Simulation summary

Calculations on Hg2MgTe3 [P3m1, No. 156] with DFT-LDA yield a single-crystal elastic constant C44 of 11.44 GPa, a Poisson's ratio from the Hill-averaged bulk and shear moduli of 0.361, a polycrystalline longitudinal sound velocity of 3.015 km/s, a transverse sound velocity v_t of the polycrystalline aggregate of 1.407 km/s and a Debye characteristic temperature from elastic data of 147.2 K.
Calculations on RuLaC [P4/nmm, No. 129] with PET-MAD-S 1.6 (machine-learned potential) yield a single-crystal elastic constant C44 of 31.84 GPa, a Poisson's ratio from the Hill-averaged bulk and shear moduli of 0.288, a polycrystalline longitudinal sound velocity of 4.720 km/s, a transverse sound velocity v_t of the polycrystalline aggregate of 2.577 km/s and a Debye characteristic temperature from elastic data of 319.1 K.
With DFT-LDA, we obtain for Ga2RhLi [Fm-3m, No. 225] a single-crystal elastic constant C44 of 90.01 GPa and a Poisson's ratio from the Hill-averaged bulk and shear moduli of 0.355.
With PET-OMAD-S (machine-learned potential), we obtain for MoSrSe4 [I41/a, No. 88] a single-crystal elastic constant C44 of 11.92 GPa, a Poisson's ratio from the Hill-averaged bulk and shear moduli of 0.380, a polycrystalline longitudinal sound velocity of 3.038 km/s, a transverse sound velocity v_t of the polycrystalline aggregate of 1.336 km/s and a Debye characteristic temperature from elastic data of 147.5 K.
Calculations on PbCuLi2 [F-43m, No. 216] with r2SCAN meta-GGA yield a single-crystal elastic constant C44 of 48.62 GPa, a Poisson's ratio from the Hill-averaged bulk and shear moduli of 0.256, a polycrystalline longitudinal sound velocity of 3.516 km/s, a transverse sound velocity v_t of the polycrystalline aggregate of 2.013 km/s and a Debye characteristic temperature from elastic data of 262.1 K.
Calculations on SnAgMg [F-43m, No. 216] with DFT (PBEsol) yield a single-crystal elastic constant C44 of 29.68 GPa, a Poisson's ratio from the Hill-averaged bulk and shear moduli of 0.332, a polycrystalline longitudinal sound velocity of 3.952 km/s, a transverse sound velocity v_t of the polycrystalline aggregate of 1.983 km/s and a Debye characteristic temperature from elastic data of 235.4 K.
With DFT (PBEsol), we obtain for SnInAg2 [P4/mmm, No. 123] a single-crystal elastic constant C44 of -3.55 GPa, an unscreened plasma energy averaged over polarisation directions of 8.412 eV, a Drude ħω_p (ab-plane component) of 8.569 eV, an unscreened plasma frequency along c of 8.088 eV, an orientationally averaged ρλ figure of merit of 9.178 10⁻¹⁶ Ω m² and a basal-plane ρλ of 8.793 10⁻¹⁶ Ω m².
With PET-OMAD-S (machine-learned potential), we obtain for TiHf2N3 [P-3m1, No. 164] a single-crystal elastic constant C44 of 195.3 GPa, a Poisson's ratio from the Hill-averaged bulk and shear moduli of 0.248, a polycrystalline longitudinal sound velocity of 6.214 km/s, a transverse sound velocity v_t of the polycrystalline aggregate of 3.596 km/s and a Debye characteristic temperature from elastic data of 539.1 K.
Calculations on Cu2AgNi [I4/mmm, No. 139] with PET-OMat-S (machine-learned potential) yield a single-crystal elastic constant C44 of 67.41 GPa, a Poisson's ratio from the Hill-averaged bulk and shear moduli of 0.364, a polycrystalline longitudinal sound velocity of 4.562 km/s, a transverse sound velocity v_t of the polycrystalline aggregate of 2.109 km/s and a Debye characteristic temperature from elastic data of 301.1 K.
With PET-OMat-S (machine-learned potential), we obtain for BInN2 [I-42d, No. 122] a single-crystal elastic constant C44 of 160.8 GPa, a Poisson's ratio from the Hill-averaged bulk and shear moduli of 0.266, a polycrystalline longitudinal sound velocity of 7.506 km/s, a transverse sound velocity v_t of the polycrystalline aggregate of 4.239 km/s and a Debye characteristic temperature from elastic data of 655.6 K.
With PET-OMAD-S (machine-learned potential), we obtain for rutile stannic oxide [P42/mnm, No. 136] (starting from the rutile prototype) a single-crystal elastic constant C44 of 87.45 GPa and a Poisson's ratio from the Hill-averaged bulk and shear moduli of 0.348. Experimentally, it has a C44 of 103.1 GPa (single crystal, 300 K) and a Poisson's ratio of 0.29 (single crystal, Voigt-Reuss-Hill average of ultrasonic elastic constants).
Calculations on CoVSi [F-43m, No. 216] with DFT (PBEsol) yield a single-crystal elastic constant C44 of 118.2 GPa, a Poisson's ratio from the Hill-averaged bulk and shear moduli of 0.272, a polycrystalline longitudinal sound velocity of 7.771 km/s, a transverse sound velocity v_t of the polycrystalline aggregate of 4.347 km/s and a Debye characteristic temperature from elastic data of 615.2 K.
Calculations on GaBP2 [R3m, No. 160] with PET-MAD-S 1.6 (machine-learned potential) yield a single-crystal elastic constant C44 of 75.59 GPa, a Poisson's ratio from the Hill-averaged bulk and shear moduli of 0.208, an empirically estimated Vickers hardness of 12.24 GPa, a polycrystalline longitudinal sound velocity of 7.646 km/s, a transverse sound velocity v_t of the polycrystalline aggregate of 4.641 km/s and a Debye characteristic temperature from elastic data of 609.6 K.
Calculations on AlCuAgTi [P4mm, No. 99] with EAM (force field) yield a single-crystal elastic constant C44 of 47.84 GPa, a Poisson's ratio from the Hill-averaged bulk and shear moduli of 0.359, a polycrystalline longitudinal sound velocity of 4.765 km/s, a transverse sound velocity v_t of the polycrystalline aggregate of 2.234 km/s and a Debye characteristic temperature from elastic data of 296.3 K.
Calculations on YAlO3 [P3m1, No. 156] with PET-OMAD-S (machine-learned potential) yield a single-crystal elastic constant C44 of 48.31 GPa, a Poisson's ratio from the Hill-averaged bulk and shear moduli of 0.328, a polycrystalline longitudinal sound velocity of 5.165 km/s, a transverse sound velocity v_t of the polycrystalline aggregate of 2.613 km/s and a Debye characteristic temperature from elastic data of 382.4 K. As measured, YAlO3 (Pnma) has a longitudinal speed of sound of 8.127 km/s (isotropic value from measured K). As measured, YAlO3 (perovskite structure, Pnma) has a transverse speed of sound of 4.57 km/s (polycrystal).
With DFT (PBE), we obtain for rock-salt calcium monoselenide a single-crystal elastic constant C44 of 26.90 GPa, a Poisson's ratio from the Hill-averaged bulk and shear moduli of 0.225, a polycrystalline longitudinal sound velocity of 4.936 km/s, a transverse sound velocity v_t of the polycrystalline aggregate of 2.942 km/s and a Debye characteristic temperature from elastic data of 325.4 K.
Calculations on ZrTaCu2 [P-6m2] with PET-OMAD-S (machine-learned potential) yield a single-crystal elastic constant C44 of 46.96 GPa, a Poisson's ratio from the Hill-averaged bulk and shear moduli of 0.440, a polycrystalline longitudinal sound velocity of 3.861 km/s, a transverse sound velocity v_t of the polycrystalline aggregate of 1.268 km/s and a Debye characteristic temperature from elastic data of 171.1 K.
Calculations on ScInN2 [P3m1] with PET-OMAD-S (machine-learned potential) yield a single-crystal elastic constant C44 of 43.90 GPa, a Poisson's ratio from the Hill-averaged bulk and shear moduli of 0.349, a polycrystalline longitudinal sound velocity of 6.185 km/s, a transverse sound velocity v_t of the polycrystalline aggregate of 2.979 km/s and a Debye characteristic temperature from elastic data of 406.4 K.
Calculations on InBNSb [R3m, No. 160] with MACE-MPA-0 (machine-learned potential) yield a single-crystal elastic constant C44 of 17.44 GPa, a Poisson's ratio from the Hill-averaged bulk and shear moduli of 0.340, a polycrystalline longitudinal sound velocity of 3.891 km/s, a transverse sound velocity v_t of the polycrystalline aggregate of 1.917 km/s and a Debye characteristic temperature from elastic data of 244.2 K.
Calculations on CaMg2SbAs [P-3m1] (2 + 2 superlattice) with PET-OMAD-S (machine-learned potential) yield a single-crystal elastic constant C44 of 35.20 GPa, a Poisson's ratio from the Hill-averaged bulk and shear moduli of 0.221, a polycrystalline longitudinal sound velocity of 4.761 km/s, a transverse sound velocity v_t of the polycrystalline aggregate of 2.849 km/s and a Debye characteristic temperature from elastic data of 319.8 K.
With DFT (PBEsol), we obtain for W [Im-3m] a single-crystal elastic constant C44 of 148.5 GPa, a Poisson's ratio from the Hill-averaged bulk and shear moduli of 0.296, a polycrystalline longitudinal sound velocity of 5.240 km/s, a transverse sound velocity v_t of the polycrystalline aggregate of 2.823 km/s and a Debye characteristic temperature from elastic data of 374.6 K. Measurements on W (Im-3m) find a C44 of 151.4 GPa (bcc, single crystal, 298 K), a Poisson's ratio of 0.28 (wire), a longitudinal speed of sound of 5.41 km/s (bulk (plate) velocity, drawn), a transverse speed of sound of 2870 m/s (bcc) and a Debye temperature of 405 K (calorimetric, low-temperature limit).
With DFT (PBEsol), we obtain for In2PSb [P-4m2, No. 115] a single-crystal elastic constant C44 of 30.81 GPa, a Poisson's ratio from the Hill-averaged bulk and shear moduli of 0.298, an empirically estimated Vickers hardness of 3.682 GPa, a polycrystalline longitudinal sound velocity of 3.989 km/s, a transverse sound velocity v_t of the polycrystalline aggregate of 2.139 km/s and a Debye characteristic temperature from elastic data of 229.4 K.
Calculations on B2NP [P3m1, No. 156] with PET-OMat-S (machine-learned potential) yield a single-crystal elastic constant C44 of 162.9 GPa, a Poisson's ratio from the Hill-averaged bulk and shear moduli of 0.167, an empirically estimated Vickers hardness of 27.08 GPa, a polycrystalline longitudinal sound velocity of 11.95 km/s, a transverse sound velocity v_t of the polycrystalline aggregate of 7.558 km/s and a Debye characteristic temperature from elastic data of 1199 K.
With DFT (PBEsol), we obtain for β-PbLi [Pm-3m, No. 221] a single-crystal elastic constant C44 of 17.27 GPa, a Poisson's ratio from the Hill-averaged bulk and shear moduli of 0.324, a polycrystalline longitudinal sound velocity of 2.596 km/s, a transverse sound velocity v_t of the polycrystalline aggregate of 1.324 km/s and a Debye characteristic temperature from elastic data of 158.5 K.
With DFT (PBE), we obtain for face-centered cubic aluminium (at 5 gigapascals) a single-crystal elastic constant C44 of 47.89 GPa, a Poisson's ratio from the Hill-averaged bulk and shear moduli of 0.315, a polycrystalline longitudinal sound velocity of 7.394 km/s, a transverse sound velocity v_t of the polycrystalline aggregate of 3.841 km/s and a Debye characteristic temperature from elastic data of 512.5 K. When Al (Fm-3m) at ambient pressure is measured, the C44 is 28.5 GPa (single crystal, 293 K, ultrasonic), the Poisson's ratio is 0.34, the longitudinal speed of sound is 6.36 km/s (polycrystal, commercial purity foil, ultrasonic velocity) and the transverse speed of sound is 3.04 km/s (298 K). When Al (fcc, Fm-3m) at ambient pressure is measured, the Debye temperature is 390 K (298 K).
Calculations on ZB indium(III) phosphide (at 8 gigapascals) with DFT (PBEsol) yield a single-crystal elastic constant C44 of 42.51 GPa, a Poisson's ratio from the Hill-averaged bulk and shear moduli of 0.364, a polycrystalline longitudinal sound velocity of 5.197 km/s, a transverse sound velocity v_t of the polycrystalline aggregate of 2.400 km/s and a Debye characteristic temperature from elastic data of 282.9 K. In experiments on InP (F-43m) at ambient pressure, the C44 is 46 GPa (single crystal, 298 K), the Poisson's ratio is 0.36, the longitudinal speed of sound is 5.13 km/s and the transverse speed of sound is 3.1 km/s. In experiments on InP (zincblende, F-43m) at ambient pressure, the Debye temperature is 321 K (300 K).
With DFT (PBEsol), we obtain for AgCd [Pm-3m, No. 221] a single-crystal elastic constant C44 of 59.08 GPa and a Poisson's ratio from the Hill-averaged bulk and shear moduli of 0.400.
With DFT (PBEsol), we obtain for Mo3Cu [Pm-3m] a single-crystal elastic constant C44 of 155.9 GPa and a Poisson's ratio from the Hill-averaged bulk and shear moduli of 0.350.
With DFT (PBEsol), we obtain for GeCoSi [F-43m, No. 216] a single-crystal elastic constant C44 of 60.30 GPa, a Poisson's ratio from the Hill-averaged bulk and shear moduli of 0.351, a polycrystalline longitudinal sound velocity of 5.863 km/s, a transverse sound velocity v_t of the polycrystalline aggregate of 2.812 km/s and a Debye characteristic temperature from elastic data of 395.5 K.
With DFT (PBEsol), we obtain for CsCl-type PdCa [Pm-3m, No. 221] a single-crystal elastic constant C44 of 30.08 GPa, an unscreened plasma energy averaged over polarisation directions of 4.759 eV, an orientationally averaged ρλ figure of merit of 16.24 10⁻¹⁶ Ω m², a Poisson's ratio from the Hill-averaged bulk and shear moduli of 0.350, a polycrystalline longitudinal sound velocity of 3.940 km/s and a transverse sound velocity v_t of the polycrystalline aggregate of 1.892 km/s.
Calculations on Sn3Ag [P-6m2, No. 187] with PET-OMat-S (machine-learned potential) yield a single-crystal elastic constant C44 of 10.75 GPa, a Poisson's ratio from the Hill-averaged bulk and shear moduli of 0.388, a polycrystalline longitudinal sound velocity of 2.987 km/s, a transverse sound velocity v_t of the polycrystalline aggregate of 1.278 km/s and a Debye characteristic temperature from elastic data of 146.4 K.
With PET-OMAD-S (machine-learned potential), we obtain for TaTiWC3 [I4mm] a single-crystal elastic constant C44 of 116.5 GPa, a Poisson's ratio from the Hill-averaged bulk and shear moduli of 0.274, a polycrystalline longitudinal sound velocity of 6.538 km/s, a transverse sound velocity v_t of the polycrystalline aggregate of 3.650 km/s and a Debye characteristic temperature from elastic data of 554.6 K.